Compound & Space group & System & observed & Method & Calculated direct band gap [eV] \\
\hline
MgZn3O4 & I4/mmm & (100) surface, 8.5 Å film & MgZn3O4 (alloy, P63mc): band gap = 3.83 eV (film, optical absorption) & PBEsol+D3(BJ) & 1.620 \\
(100) AlNaSe$_2$ surface & I4/mcm, #140 & 15.1 Å slab & - & DFT (r2SCAN) & 3.006 \\
ordered Hf$_{0.6}$Ti$_{0.4}$Se$_2$ & C2/m, #12 & freestanding sheet, 2L & - & HISS & 0.992 \\
TlCuS & P4/nmm & - & - & evGW0@r2SCAN & 1.024 \\